DFT results

r2SCAN gives calcium titanium oxide (Ca10Ti3O16) (space group No. 166) (non-spin-polarized) a volume of 14 Å³/atom.

r2SCAN predicts that KTiCd5 (space group P-1) has a volume of 23 Å³/atom.

r2SCAN gives Zr3MoN5 (space group C2/m) a volume of 12 Å³/atom.

r2SCAN predicts that lutetium scandium oxide (LuSc3O6) (space group No. 1) has a volume of 12 Å³/atom.

r2SCAN predicts that TiV2Pd9 (space group P-3m1) has a volume of 15 Å³/atom.

r²SCAN+U predicts that MoF3 (space group Cmcm) has a volume of 17 Å³/atom. Experiment gives MoF3 (Pm-3m) a volume of 14.81 Å³/atom (diffraction).

r2SCAN gives Au2ScRuO6 (space group C2) a volume of 12 Å³/atom.

r²SCAN+rVV10 predicts that tin oxide (Sn3O5) (space group No. 61) has a volume of 14 Å³/atom.

r2SCAN predicts that magnesium indium nitride (Mg3InN3) (space group No. 137) has a volume of 13 Å³/atom.

r2SCAN gives Ti2Po (space group No. 129) a volume of 22 Å³/atom.

r²SCAN+rVV10 gives CSb3 (space group No. 164) a volume of 27 Å³/atom.

r²SCAN+rVV10 predicts that rhodium zinc arsenide (RhZn3As3) (space group No. 1) has a volume of 18 Å³/atom.